| Formula | Symmetry | Functional | Result | experiment |
|---|---|---|---|---|
| Mg₂TaB₄ (magnesium tantalum boride) | P6/mmm | DFT-r2SCAN | volume per atom 11 Å^3/atom | - |
| NiGa₂S₄ (nickel thiogallate) | P3̄m1 | DFT-HSE06 | theoretical direct band gap 2.15 eV | smallest direct gap 1.71 eV (0 K, direct absorption edge against temperature) |
| ScP₃O₉ (scandium metaphosphate) | R32 | DFT-r2SCAN | formation energy -2.7 eV per atom | - |
| Sc₄TiNi₂Si (scandium titanium nickel silicide) | I4/mcm | DFT-PBE | calculated density 4.23 g/cm^3; energy above the lowest-energy combination of other phases 66 meV per atom; atomization energy per atom 4.94 eV per atom; N(E_F) 1.14 per eV per atom | - |
| BLiO₃Zn | P6̄ | DFT-r2SCAN | formation energy -2.2 eV per atom | - |
| MoSi2O5(AsO4) | Ccc2 | DFT-HSE06 | maximum magnetic moment on an individual atom 0.39 μB; spontaneous magnetization 0.00 T | - |
| K₂CuAuCl₆ (potassium copper gold chloride) | C2/m | HSEsol | theoretical energy band gap 1.4 eV | - |
| As₃Co₃Ge₄Na₂Ni₉ | P6̄ | DFT-PBEsol | calculated density 7.73 g/cm^3; N(E_F) 0.66 per eV per atom | - |
| Cs4SnCl6 | R-3c | r2SCAN+rVV10 | volume per atom 37 Å^3/atom | - |
| Rb₂CrH₅ (rubidium chromium hydride) | P4/mmm | DFT-r2SCAN | net magnetic moment μ 0.0 μB/atom | - |
| senarmontite (antimony sesquioxide) | - | r2SCAN+D3 | formation energy -1.4 eV per atom | formation enthalpy -344.3 kcal/mol for Sb4O6 (senarmontite, 298 K) |
| Zn₂P₂Se₆ (zinc phosphorus triselenide) | R3̄ | r2SCANh | formation energy -0.4 eV per atom | - |
| CsBaRhH6 | F-43m | DFT-HSE06 | theoretical direct band gap 4.02 eV | - |
| K₃Fe₈F₂₄ (potassium iron fluoride) | C2 | r2SCAN+U+rVV10 | calculated density 3.08 g/cm^3; energy above the lowest-energy combination of other phases 67 meV per atom | - |
| InNbO₄ (indium orthoniobate) | Pnc2 | r2SCAN+U | formation energy -2.6 eV per atom | - |
| CdNiF₅ (cadmium nickel fluoride) | P1̄ | r2SCAN+U | formation energy -2.1 eV per atom | - |